Calculated properties

Ge3O6S [Cmcm], at 2 GPa by LDA => computed smallest direct gap 2.639 eV
RbCuO [I4/mmm] by HSE06+D3(BJ) => computed smallest direct gap 2.842 eV
Sn2Si5Ge7 [Imm2], Imm2 order with 29% unlike pairs by B3LYP (remark: doubtful: the step to a band edge, which was taken from another method's bands, may not hold here) => computed smallest direct gap 1.147 eV
Al2As2InSb [Imm2] by r2SCAN => computed smallest direct gap 0.890 eV
C2PbSi [P-4m2] by HSE06 => computed smallest direct gap 1.840 eV
Sr2ZrO4 [Pbam] by AM05 => computed smallest direct gap 3.514 eV
CdCu2O4Sn [C2/m], -1% biaxial strain in the (001) plane by PBEsol => computed smallest direct gap 0.468 eV
HfO6Pb2Sn [P4/mmm], at 5 GPa by PBEsol => computed smallest direct gap 2.400 eV
BiGeSbTe4, two-dimensional (2D) nanosheet by revPBE => computed smallest direct gap 0.605 eV
GeN4O2Si2Ti [P1] by HSEsol => computed smallest direct gap 4.109 eV
CdPbSSe [R3m], +1.6% biaxial strain in the (0001) plane, other dimensions held by HSE06 => computed smallest direct gap 1.363 eV
N8Si3Zr3 [R3], on the lattice of Ge3Si3N8 by HSE06@PBE => computed smallest direct gap 2.967 eV
La2O6RuTi [Fm-3m], at 5 GPa by PBE0 => computed smallest direct gap 2.844 eV
AlInO3 [R3c], +1% biaxial strain in the (10-10) plane by GW (G0W0 from PBEsol) => computed smallest direct gap 3.766 eV
AlCu2InO4 [P-3m1], on the lattice of Cu2GaAlO4 by B3LYP => computed smallest direct gap 3.892 eV
Ba3HfO9Zr2 [P-3m1] by HSE06@PBE => computed smallest direct gap 5.334 eV
Ga2SeTe [R3m], +2% biaxial strain in the (0001) plane, other dimensions held by HSE06@PBE => computed smallest direct gap 0.280 eV [lab value: GaTe0.5Se0.5 (alloy, monoclinic, C2/m): band gap 1.8 eV (nanostructure, photoluminescence)]
C2HfO8Zr [I-4m2], at 1.5 GPa by HSE06@PBE => computed smallest direct gap 6.965 eV
Ba2HfO6Zr [P4/mmm], +2.25% uniaxial strain along [001], other dimensions held by PBEsol => computed smallest direct gap 3.416 eV
O3SnZr [Pm-3m] by HSE06@PBE => computed smallest direct gap 2.715 eV
bismuth(III) bromide (BiBr3), two-dimensional (2D) nanosheet by PBE => computed smallest direct gap 3.076 eV
CuScO2 [R-3m], on the lattice of CuInO2 by PBEsol => computed smallest direct gap 2.214 eV [lab value: unstrained CuScO2 (3-layer polytype, R-3m): optical gap 3.88 eV (powder, UV-vis absorption spectra)]
Al2O6PbZr [Imm2] by HSE06@PBE => computed smallest direct gap 4.585 eV
Ge6SSe2Te3 [C2], +1% biaxial strain in the (001) plane by HSE06@PBE (remark: doubtful: the step to a band edge, which was taken from another method's bands, may not hold here) => computed smallest direct gap 0.597 eV
rutile tin(IV) oxide [P4_2/mnm], +1.2% shear strain between [100] and [001] by HSE06@PBE => computed smallest direct gap 2.722 eV [lab value: unstrained SnO2 (P42/mnm): band gap 3.6 eV (bulk)]
AlGe2O6Ta [Fm-3m], at 4 GPa by mBJ => computed smallest direct gap 2.861 eV
MoO5Zr [I4mm], at 4 GPa by HSE06@PBE => computed smallest direct gap 2.727 eV
Ca3Cl3P [Pm-3m], on the lattice of Ca3AsCl3 by HSE06@PBE => computed smallest direct gap 2.946 eV
α-caesium chloride [Pm-3m], +1.5% biaxial strain in the (001) plane, other dimensions held by PBE0 => computed smallest direct gap 6.911 eV [lab value: unstrained CsCl (Pm-3m): band gap 8.3 eV]
PtS2Se2Zr [Pm] by LDA => computed smallest direct gap 0.553 eV
HfGeO4 [P-4m2] by HSE06@PBE => computed smallest direct gap 2.618 eV
Ba2O9PbSn3 [P4/mmm] by HSE06 => computed smallest direct gap 2.825 eV